Computed values

Fe5Co4Ni in R-3m ((0001) in-plane biaxial strain of +0.75%) was studied in PBEsol, where its strain normal to the (0001) plane equals -0.423 %.
ReMoO6 in P6/mmm was studied in PET-OMat-S (machine-learned potential), where its volume equals 15.1 Å³/atom.
Within PBEsol, m-hafnium(IV) oxide (remark: doubtful) is found to have a mean distance to the nearest neighbour of 2.065 Å and a shortest distance from Hf to another atom of 2.033 Å.
PbSiGe2 in Pmm2 (on the lattice of SnSiGe2) was studied in PBEsol, where its bulk modulus equals 69 GPa.
Nb3C2 in P6_3/mmc was studied in PBEsol, where its density of states within about 0.2 eV of the Fermi level equals 0.669 states/eV per atom.
Within PBE, NaLuPd6O8 in Pm-3 is found to have a formation energy of -1.05 eV/atom.
Within MACE-MPA-0 (machine-learned potential), Ti2Au3In3 in Amm2 (external pressure of 6 GPa) is found to have a volume of 17.9 Å³/atom.
Within HSE06@PBE, Ga2AlN3 in Cm (+1.5% (001) biaxial strain, out-of-plane dimension fixed) is found to have a calculated band gap of 3.63 eV. Experiment gives Ga2AlN3 (alloy, P63mc) a band gap of 4.09 eV (film, photoluminescence peak).
Within PBEsol, Hf2TiNbN4 in Pmmm ((100) in-plane biaxial strain of -1%) is found to have a lattice constant a of 3.131 Å, a lattice constant b of 4.361 Å, a lattice constant c of 6.188 Å, a density of 10.88 g/cm³, a mean distance to the nearest neighbour of 2.171 Å and a shortest distance from N to its first shell of neighbours of 2.154 Å.
Within PBE, SrHgPI in Pmm2 (remark: doubtful) is found to have a hole mass (harmonic mean over directions) of 0.595 m_e.
Within PBEsol, ZrSiS in P4/nmm is found to have a bulk modulus of 141 GPa. Experiment gives ZrSiS (P4/nmm) a bulk modulus of 141 GPa (tetragonal PbFCl-type, high-pressure synchrotron XRD).
Within HSE06, TiSi2O6 in C2 (external pressure of 2.5 GPa) is found to have a calculated smallest direct gap of 6.168 eV.
Within PBEsol, SnSiC2 in P-4m2 (-0.5% biaxial strain in the (100) plane) is found to have a lattice constant c of 4.695 Å, a density of 5.548 g/cm³, a mean distance to the nearest neighbour of 1.976 Å, a shortest distance from Si to its first shell of neighbours of 1.919 Å, a longest distance from Si to its first shell of neighbours of 1.926 Å and a strain normal to the (100) plane of 0.220 %.
Within r²SCAN, CdIn2GeO6 in P-6m2 (external pressure of 2.5 GPa) is found to have a change in volume of -1.920 %.
Pb6CdZnSe8 in P2/m was studied in GFN1-xTB (tight binding), where its lowest optical phonon at the zone centre (negative if imaginary) equals -35.06 cm⁻¹.
Within PBE+U, MnPtF4 in I4/mcm is found to have a net magnetic moment of 0.00 μB/atom.
Within SevenNet-0 (machine-learned potential), KScZr2O6 in Amm2 (remark: without LO-TO splitting) is found to have a highest zone-center phonon frequency of 772 cm-1.
ordered W0.5Mo0.5 in Cmme (external pressure of 6 GPa) was studied in PBEsol (remark: without LO-TO splitting), where its highest zone-center phonon frequency equals 268 cm-1.
Within HSE06@PBE, ordered SnS0.25Se0.75 in Pm (external pressure of 6 GPa) (remark: doubtful: the step to a band edge, which was taken from another method's bands, may not hold here) is found to have a calculated band gap of 0.31 eV. In the lab, SnS0.25Se0.75 (alloy, Pnma) at ambient pressure shows a band gap of 0.99 eV (77 K).
Within RPBE, lead niobate in R3 ((0001) in-plane biaxial strain of +1.5%) (remark: doubtful) is found to have a hole mass (harmonic mean over directions) of 2.312 m_e.
Within WC, NiAl in P213 is found to have a density of states within about 0.2 eV of the Fermi level of 0.289 states/eV per atom.
Within SevenNet-0 (machine-learned potential), In2GaAlP2As2 in Pm ((010) in-plane biaxial strain of +2.4%) is found to have an energy relative to the unstrained cell of 9.370 meV/atom and a mean in-plane stress, positive in tension of 2.487 GPa.
SrPbTi2O6 in I-42m was studied in PBEsol (remark: without LO-TO splitting), where its highest zone-center phonon frequency equals 804 cm-1.
MgZnHf2O6 in R3 was studied in SevenNet-l3i5 (machine-learned potential), where its shear modulus (Hill average) equals 48.26 GPa, its Young's modulus (Hill average) equals 130.0 GPa, its elastic constant C11 equals 267.8 GPa, its elastic constant C12 equals 134.7 GPa, its elastic constant C13 equals 77.81 GPa and its elastic constant C33 equals 193.4 GPa.